PET-OMat-S (machine-learned potential) gives TaPb2BiO6 [Fm-3m] a lowest optical phonon frequency at Γ (imaginary shown as negative) of -201.8 cm⁻¹.

DFT (PBEsol) predicts that CrTi2CN2 [P-3m1] (ε_biax = -2.25% in the (11-20) plane) has an average volume per atom of 8.9 Å3/atom.

DFT (PBEsol) gives AuInO2 [R-3m] a crystallographic density D_x of 9.731 g/cc and a unit-cell parameter a of 3.314 Å.

DFT (r2SCAN) gives NbZrHf2N4 [Cmmm] (uniaxial strain ∥ [001]: -4.5%, transverse dimensions constant) an electronic density of states near the Fermi level (within about 0.2 eV) of 0.327 states/eV per atom and a σ_uniaxial (tensile > 0) of -25.93 GPa.

vdW-DF-cx gives Sr4AlVO8 [C2/m] (remark: doubtful) a directionally averaged hole effective mass (harmonic mean) of 2.940 m₀.

LAK predicts that Cu2KPBr [I4mm] (pressure: 2 GPa) has an electronic density of states near the Fermi level (within about 0.2 eV) of 0.257 states/eV per atom.

DFT (PBE) gives WTiSi4 [Amm2] an average volume per atom of 14.2 Å3/atom.

LDA (VWN) gives W3V2Nb [Cmmm] (remark: doubtful: the k-mesh, or the interpolation on it, may be too coarse) an electronic density of states near the Fermi level (within about 0.2 eV) of 0.745 states/eV per atom.

MACE-MPA-0 (machine-learned potential) predicts that RuNiCuAl [P4mm] has a formation energy of -0.09 eV per atom.

DFT (r2SCAN) gives In4P2AsSb [P-4m2] an average volume per atom of 28.6 Å3/atom.

hybrid DFT (HSE06) gives rutile GeO2 [P42/mnm] (pressure: 7.5 GPa) a calculated electronic band gap of 3.96 eV. Experimentally, GeO2 (rutile, P42/mnm) at ambient pressure has a band gap of 4.68 eV (10 K, optical absorption).

PET-OMat-S (machine-learned potential) gives InMo4Se8 [F-43m] (uniaxial strain ∥ [110]: +3%, transverse dimensions constant) a strain-induced change in total energy of 6.160 meV per atom and a σ_uniaxial (tensile > 0) of 3.005 GPa.

DFT (r2SCAN) gives W3MoIr2Cu2 [Pm] a calculated electronic band gap of 0.00 eV.

PET-OMat-S (machine-learned potential) gives TaZr3Si8 [C222] a formation energy of -0.52 eV per atom.

DFT (PBE) predicts that ordered Zr0.5Hf0.5MoSi2 [Pmm2] has an average volume per atom of 16.5 Å3/atom.

PBE+U predicts that GdLi5O4 [Pmmn] has a unit-cell parameter a of 6.468 Å, a b-axis lattice constant of 8.100 Å and a lattice parameter c of 4.740 Å.